DFT results

| Compound | Space group | Case | Theory | Result | observed |
|---|---|---|---|---|---|
| Cd1 S3 Zn2(100) slab | Cmc21, #36 | d_slab = 11.9 Å | r2SCAN | surface formation energy 0.46 J/m^2 | - |
| α-stannous selenide | Pnma, #62 | 2D slab, number of layers: 3 | GLLB-SC | calculated minimum direct band gap 1.697 eV | bulk SnSe (orthorhombic (GeS-type, Pnma)): smallest direct gap = 1.07 eV (single crystal, 20 K, photoreflectance) |